Calculated properties

- NaCoOTe in R3m: SevenNet-l3i5 (machine-learned potential) atomic volume 17.1 Å^3/atom
- 1T-PtSe2 in P-3m1: vdW-DF-C09 atomic volume 20.9 Å^3/atom [experiment: volume = 20.18 Å³/atom (diffraction)]
- zincblende InN: SevenNet-l3i5 (machine-learned potential) atomic volume 16.2 Å^3/atom [experiment: InN (P63mc): volume = 15.39 Å³/atom (diffraction)]
- AgCrTe₂ in R3m: MACE-MPA-0 (machine-learned potential) atomic volume 26.8 Å^3/atom
- BaPbLaPO6 in F-43m: RPBE atomic volume 14.3 Å^3/atom
- In4AlGaAs6 in Cm: DFT (LDA) atomic volume 25.8 Å^3/atom
- Fe₂CoNiB₂ in Fmm2: DFT (LDA) atomic volume 8.2 Å^3/atom
- TlF-I: rev-vdW-DF2 atomic volume 21.5 Å^3/atom [experiment: volume = 21.91 Å³/atom (diffraction)]
- Au2Ag7In2Sn in Amm2: PET-MAD-S 1.6 (machine-learned potential) atomic volume 19.1 Å^3/atom
- In2BP3 in Imm2: DFT-PBEsol atomic volume 19.9 Å^3/atom
- Mg₃Ag₅ in C222: DFT (LDA) atomic volume 16.6 Å^3/atom
- HfSnS₄ in Imma: DFT-PBE atomic volume 24.1 Å^3/atom
- FeSi-type RuSi in P2₁3: DFT-PBEsol atomic volume 12.9 Å^3/atom
- CuSn₄ in Ccce: DFT-r2SCAN atomic volume 24.0 Å^3/atom
- HfNbGe4 in F222: DFT-PBEsol atomic volume 16.7 Å^3/atom
- Sn₃SeTe₂ in P3̄m1: DFT-PBEsol atomic volume 29.2 Å^3/atom
- ZnCdSc₄O₈ in R3m: MACE-MPA-0 (machine-learned potential) atomic volume 13.1 Å^3/atom
- Pt: DFT-PBE atomic volume 15.6 Å^3/atom [experiment: volume = 15.09 Å³/atom (diffraction)]
- Co₃NiSiGe in Pm: DFT-r2SCAN atomic volume 11.0 Å^3/atom
- Ti2N2O in Cmc21: MACE-MPA-0 (machine-learned potential) atomic volume 16.9 Å^3/atom
- ordered PbS₀.₅Se₀.₅ in R3̄m: PET-OMat-S (machine-learned potential) atomic volume 28.5 Å^3/atom
- ordered Hf₀.₅Ti₀.₅O₂ in C2: DFT-PBE atomic volume 12.9 Å^3/atom
- TiTa₂VO₈ in P2/m: PET-OMat-S (machine-learned potential) atomic volume 11.7 Å^3/atom
- InAlN2 in R-3m: r²SCAN+D4 atomic volume 10.3 Å^3/atom
- Cr3AlO4Cl4 in Amm2: rev-vdW-DF2 atomic volume 15.6 Å^3/atom
- antifluorite K₂Te: PET-OMAD-S+D3(BJ) (machine-learned potential) atomic volume 41.2 Å^3/atom [experiment: volume = 45.15 Å³/atom (diffraction)]
- BaPbSr2Sn4O12 in P4/mmm: DFT-PBEsol atomic volume 13.6 Å^3/atom
- Au₂CoSn in P4mm: DFT-PBEsol atomic volume 16.5 Å^3/atom
- ordered PdSe₀.₅S₁.₅ in Pc: rev-vdW-DF2 (remark: doubtful: it relaxed to a cell whose proportions differ from the given one's by over 8%) atomic volume 18.8 Å^3/atom
- HfTiN in Cmmm: DFT-PBE atomic volume 13.9 Å^3/atom
- MgZnCdO₃ in Cm: SevenNet-l3i5 (machine-learned potential) atomic volume 13.8 Å^3/atom
- HgAl₂Te₄ in C2: PBEsol+D3 atomic volume 30.9 Å^3/atom